According to SevenNet-l3i5 (machine-learned potential), Mg2AlNO2 (Cmc21) has an E_form of -2.19 eV/atom.

At the DFT (LDA) level, V₂Ir₃Al (P4/mmm) (remark: doubtful: it includes the strain energy of another functional's geometry) shows an E_form of -0.61 eV/atom.

According to SCAN, ordered Mg₀.₂₅Cd₀.₇₅O (P4̄3m) (remark: doubtful: it includes the strain energy of another functional's geometry) has an E_form of -1.61 eV/atom.

According to PET-OMAD-S (machine-learned potential), Cs₂AgRhCl₆ (P3̄m1) has an E_form of -1.23 eV/atom.

According to DFT (LDA), Sr2AlNbO6 (Fm-3m) (remark: doubtful: it includes the strain energy of another functional's geometry) has an E_form of -3.42 eV/atom.

According to LAK, Sb₂S₂Te (R3m) (remark: doubtful: it includes the strain energy of another functional's geometry) has an E_form of -0.15 eV/atom.

At the DFT-PBEsol level, HgPb₃S₂Te₂ (Cm) shows an E_form of -0.26 eV/atom.

At the BEEF-vdW level, Ca4BiTeSBr (I-4m2) shows an E_form of -1.62 eV/atom.

At the DFT-PBEsol level, CdIn₄P₄Se (R3m) shows an E_form of -0.27 eV/atom.

According to DFT-HSE06, ScHgZnAl (F-43m) has an E_form of -0.24 eV/atom.

At the rSCAN level, AuAg5 (P4/mmm) (remark: doubtful: it includes the strain energy of another functional's geometry) shows an E_form of -0.03 eV/atom.

According to rMS-RPBEl, ordered Sn₀.₁₂₅Si₀.₃₇₅Ge₀.₅ (P3m1) (remark: doubtful: it includes the strain energy of another functional's geometry) has an E_form of 0.09 eV/atom.

At the DFT-HSE06 level, Ge₃S₂Se₂Te₂ (P3m1) (remark: doubtful: it includes the strain energy of another functional's geometry) shows an E_form of -0.01 eV/atom.

At the DFT-PBEsol level, ordered HgSi₀.₂₅Ge₀.₇₅Se (Cm) shows an E_form of -0.08 eV/atom.

According to optPBE-vdW, HfZrN2 (P63/mmc) has an E_form of -1.93 eV/atom.

At the rSCAN level, ordered Sc₀.₅Al₀.₅N (P4/nmm) (remark: doubtful: it includes the strain energy of another functional's geometry) shows an E_form of -1.76 eV/atom.

According to DFT-r2SCAN, Rb₂Cu₂OSe (Amm2) has an E_form of -0.87 eV/atom.

According to SevenNet-0 (machine-learned potential), tetragonal KHF₂ has an E_form of -2.29 eV/atom. When it is measured, the formation enthalpy is -927.8 kJ/mol (298.15 K, evaluated thermochemical table).

At the MACE-MPA-0 (machine-learned potential) level, AgAlO₂ (I4̄2d) shows an E_form of -2.02 eV/atom.

At the DFT-PBEsol level, Zr₃Ag₂AuAl₃ (P6̄2m) shows an E_form of -0.38 eV/atom.

At the DFT-r2SCAN level, ordered TiPtNiIn₀.₅Al₀.₅ (P4̄m2) shows an E_form of -0.72 eV/atom.

At the DFT-PBEsol level, Ti₂Mn₂Ru (R3̄m) shows an E_form of -0.16 eV/atom.

At the SCAN level, CdAs₂ (I4₁22) shows an E_form of -0.12 eV/atom. In experiments on it, the formation enthalpy is -17.5 kJ/mol (tetragonal, 298 K).

At the PET-OMat-S (machine-learned potential) level, In5B2Sb7 (I-4m2) shows an E_form of 0.22 eV/atom.

According to DFT-PBEsol, BeAu2SiSe4 (I-42m) has an E_form of -0.19 eV/atom.

According to DFT-r2SCAN, ordered K₀.₅Na₀.₅CaFBr₂ (Amm2) has an E_form of -2.73 eV/atom.

At the DFT (LDA) level, BaAs₂Bi (C2/m) shows an E_form of -0.52 eV/atom.

At the PET-MAD-S 1.6 (machine-learned potential) level, LiBF₄ (Cmcm) shows an E_form of -3.19 eV/atom. In the lab, LiBF4 (P3121) shows a formation enthalpy of -1843 kJ/mol (298.15 K, National Bureau of Standards critical evaluation of thermochemical measurements).

At the DFT (LDA) level, CSi₅ (P3m1) shows an E_form of 0.27 eV/atom.

At the DFT-PBEsol level, IrPt₄ (I4/m) shows an E_form of 0.05 eV/atom.

According to DFT-PBEsol, Ti₄CuInN₂ (P6̄m2) has an E_form of -1.10 eV/atom.

According to DFT-PBEsol, V₃C₂Si (P6₃/mmc) has an E_form of -0.60 eV/atom.